Compound	Space group	expt.	Functional	Average volume per atom [A^3/atom]
cesium auride oxide	P6<sub>3</sub>/mmc	volume 37.49 Å³/atom (diffraction)	r2SCAN meta-GGA	38